Within r2SCAN, monoclinic ordered Sn0.5625Si0.4375 (No. 8) is found to have a mean atomic volume of 28 Å^3/atom.

TaNbP2 (P3m1) was studied in r2SCAN, where its mean atomic volume equals 20 Å^3/atom.

Within PBEsol, cubic Cu3 S4 Sb1 (No. 217) is found to have a mean atomic volume of 17 Å^3/atom. Measurements on Cu3 S4 Sb1 (I-42m) find a volume of 19.49 Å³/atom (diffraction).

Within PBEsol, rutile-type iridium oxide (-1% equibiaxial strain in (110)) is found to have a mean atomic volume of 10 Å^3/atom. Experiment gives unstrained IrO2 (P42/mnm) a volume of 10.68 Å³/atom (diffraction).

Within r²SCAN+D3(BJ), cubic lithium iodide (No. 225) (external pressure of 1 GPa) is found to have a mean atomic volume of 25 Å^3/atom. When LiI (Fm-3m) at ambient pressure is measured, the volume is 27.00 Å³/atom (diffraction).

trigonal Fe2 Pd1 (No. 164) was studied in PBEsol, where its mean atomic volume equals 13 Å^3/atom.

cubic Ba1 Hf1 O6 Sr1 Ti1 (No. 216) (external pressure of 10 GPa) was studied in CHGNet 0.3.0 (machine-learned potential), where its mean atomic volume equals 13 Å^3/atom.

rock-salt titanium nitride (No. 225) (-1.5% equibiaxial strain in (001)) was studied in AM05, where its mean atomic volume equals 9 Å^3/atom. When unstrained TiN (Fm-3m) is measured, the volume is 9.51 Å³/atom (diffraction).